DFT results

compound  space group  system  method  result  lab value
PbBi2O6  P-31m  -  r2SCAN  density 8.28 g/cm³; energy above the lowest-energy combination of other phases 71 meV atom⁻¹; E_coh 3.67 eV/atom  -
NdRh2P2  P4/nmm  (100) surface  RPBE  adsorption energy of atomic hydrogen at the GGA-RPBE level -0.40 eV; ΔE_ads(CH3) at the RPBE level 0.64 eV; RPBE adsorption energy difference ΔE_H − ΔE_CH3 -1.05 eV  -
Zn2TeCl2  I-4m2  -  r2SCAN+rVV10  calculated E_g 1.91 eV  -
Rb2PtH6  Fm-3m  -  r2SCAN  cell volume per atom 17.1 Å^3/atom  -
SrPbSnF6  P4/nmm  -  r2SCAN+rVV10  density 6.17 g/cm³; energy above the lowest-energy combination of other phases 5 meV atom⁻¹; E_coh 4.65 eV/atom  -
B19 WIr (101)  -  -  PBE  surface energy σ 3.24 J/m²  -
defect chalcopyrite HgAl2Se4  I-4  -  r2SCAN  r2SCAN electronic dielectric constant 6.44  -
β-TaON  -  -  r2SCAN  bulk elastic modulus 292 GPa  -
Ag(100)|NiO|MgO at −0.5% strain  -  -  PBE+U  surface work function 3.03 eV; energy of ordering (ΔE_order) 63.7 meV; film force per unit width -0.871 N/m; work of separation 0.438 J/m²  -
NC–Si(O)–NH–Si–Br dimer on a surface strained by +1%  -  -  VASP (PBE, initial state)  N 1s core-level shift -0.54 eV; Si(2p) core-electron binding energy shift at the left atom 0.59 eV; Si 2p chemical shift for the right-hand atom 0.69 eV  -
ScAu  Pm-3m  -  r2SCAN  cell volume per atom 19.4 Å^3/atom  volume 19.14 Å³/atom (diffraction)
CsSbF6  R-3  -  r2SCAN  E_ST (hole) 1.59 eV; separation between the STH level and the top of the valence band 4.31 eV  -
Ni5CuSi2 (111)  P4/mmm  nonmagnetic calculation  PBE  surface energy σ 1.87 J/m²  -
CuZrGeTe3  R3m  -  r2SCAN+rVV10  density 6.47 g/cm³; E_coh 4.00 eV/atom; DOS at E_F 0.311 per eV per atom  -
Sr-åkermanite (Sr2MgSi2O7)  P-42_1m  -  r2SCAN  density 3.68 g/cm³; energy above the lowest-energy combination of other phases -18 meV atom⁻¹; E_coh 6.12 eV/atom  -
ThNi2 (0001)  P6/mmm  nonmagnetic calculation  r2SCAN+rVV10  surface energy σ 1.89 J/m²  -